Calculated properties

crystal & space group & theory & frequency of the strongest Raman-active phonon [cm-1] & area % of the strongest Raman peak & scattering efficiency of the strongest Raman line [×10⁻⁹ per cm per sr] & Raman efficiency summed over all modes [×10⁻⁹ per cm per sr] & orientationally averaged clamped-ion permittivity & experiment \\
\hline
LuY3O6 & C2 & r2SCAN & 382 & 23 & 43 & 190 & 3.78 & - \\
α-cristobalite GaPO$_4$ & - & r2SCAN & 381 & 43 & 74 & 170 & 2.46 & GaPO4 (P3121): electronic permittivity 2.57 (optical) \\